First-principles data

PBE0@PBE gives a nanosheet of HfSSe in #8 (2-layer stack) a calculated Eg^dir of 2.520 eV.
PBEsol gives the (010) facet of CaCdS2O8 in #38 (3.5 Å thick film) a calculated Eg^dir of 3.247 eV.
LDA gives the (100) facet of SnSi in #51 (slab thickness 10.5 Å, H-passivated) a calculated Eg^dir of 1.036 eV.
PBE+D3(BJ) predicts that 3R-MoSSe in #160 has a calculated Eg^dir of 1.670 eV.
HSE06 predicts that a nanosheet of GeSb2Te4 (GST-124) in #160 (1 ML) has a calculated Eg^dir of 0.753 eV.
HSE06@PBE gives the (110) surface of C in Fd-3m (5.0 Å film, hydrogen-capped) a calculated Eg^dir of 3.184 eV. Experiment gives bulk C (diamond, Fd-3m) a smallest direct gap of 7.3 eV (298 K).
LDA gives a nanosheet of rhombohedral bismuth triselenide in #166 (1 ML) a calculated Eg^dir of 1.307 eV. As measured, Bi2Se3 (tetradymite-type layered, R-3m) has an optical gap of 0.82 eV (few layers, film, 2 layers, optical absorption).
PBEsol predicts that the (100) facet of tetragonal hafnium dioxide (10.8 Å thick film) has a calculated Eg^dir of 3.921 eV. When bulk HfO2 (phase not stated) is measured, the smallest direct gap is 5.9 eV.
HSE06 predicts that the (010) facet of brookite (titanium(IV) oxide) (4.6 Å thick film) has a calculated Eg^dir of 5.051 eV. Experiment gives bulk TiO2 (brookite, Pbca) a band gap of 3.2 eV (approximate).
PBE0@PBE predicts that the (11-20) facet of LiNbO3-type lithium metatantalate (10.3 Å thick film) has a calculated Eg^dir of 6.004 eV. Experiment gives bulk LiTaO3 (R3c) a smallest direct gap of 4.9 eV (298 K).
PBE0@PBE predicts that the (110) facet of NaC (disodium acetylide) in #142 (4.7 Å thick film) has a calculated Eg^dir of 5.518 eV.
HSE06@PBE gives the (11-20) facet of Rb2PdC2 in #164 (5.3 Å thick film) a calculated Eg^dir of 1.755 eV. In the lab, bulk Rb2PdC2 (P-3m1) shows a smallest direct gap of 2.77 eV (powder, diffuse reflectance).
HSE06@PBE predicts that the (100) facet of orthorhombic magnesium germanium nitride (8.2 Å thick film) has a calculated Eg^dir of 2.640 eV. Experiment gives MgGeN2 (Pna21) a band gap of 4.28 eV (film, optical transmittance).
HSE06@PBE gives a sheet of WMoS4 in Pm (2 layers) a calculated Eg^dir of 2.193 eV. In experiments on bulk WMoS4 (alloy, P63/mmc), the smallest direct gap is 1.85 eV (photoluminescence).
LDA predicts that the (001) facet of rock-salt lead monotelluride (9.8 Å thick film) has a calculated Eg^dir of 0.814 eV. When bulk PbTe (rocksalt, Fm-3m) is measured, the smallest direct gap is 0.32 eV (300 K, direct).
LDA gives ZrMo2O8 in P-3m1 a calculated Eg^dir of 3.180 eV.
r2SCAN+D3(BJ) gives a nanosheet of BiSbTe3 in #11 (1 ML) a calculated Eg^dir of 1.216 eV.
HSEsol predicts that the (11-20) surface of KO3Br in R3m (11.8 Å film) has a calculated Eg^dir of 5.487 eV.
HSEsol predicts that CaTi2O5 in #59 has a calculated Eg^dir of 4.735 eV.
HSE06@PBE predicts that a nanosheet of PbI2 (lead diiodide) in #186 (2-layer stack) has a calculated Eg^dir of 3.117 eV. Measurements on bulk PbI2 (4-layer polytype, P63mc) find a band gap of 2.56 eV (4.2 K).
PBEsol predicts that the (11-20) surface of Al2GaP2As in P3m1 (5.9 Å film) has a calculated Eg^dir of 0.412 eV.
HSE03 predicts that the (0001) surface of trigonal Te in P3121 (11.9 Å film) (remark: doubtful) has a calculated Eg^dir of 0.859 eV. In experiments on bulk Te (hexagonal, P3121), the band gap is 0.33 eV.
RPBE gives the (11-20) facet of Sn2CGe in #160 (6.0 Å thick film) a calculated Eg^dir of 0.386 eV.
LDA gives Pb2SnSSe2 in #156 (remark: doubtful: the gap is so narrow that the bands may be crossed or inverted) a calculated Eg^dir of 0.122 eV.